Calculated properties

HSEsol predicts that the (100) surface plane of gallium aluminum nitride GaAl₂N₃ (C2/m, no. 12) (18.5 Å thick film) has a calculated E_g of 3.11 eV. Experiment gives GaAl2N3 (alloy, P63mc) a band gap of 4.87 eV (film, optical transmittance and reflectance). SevenNet-0 (machine-learned potential) gives the barium aluminum niobium oxide BaAlNbO₅ (C2/c, no. 15) a mean atomic volume of 14.7 Å3/atom. HSEsol gives the (100) surface plane of strontium iron boride SrFeB (P4/nmm, no. 129) (7.4 Å thick film) a net spin moment of 0.77 Bohr magnetons per atom. LDA predicts that a neutral interstitial Li atom in sodium titanium fluoride Na₂TiF₆ (P3̄1m, no. 162) (calculated in a cell of 27 atoms) has a total magnetic moment per cell of 1 μB and a maximum site-projected spin moment of 0.279 μB.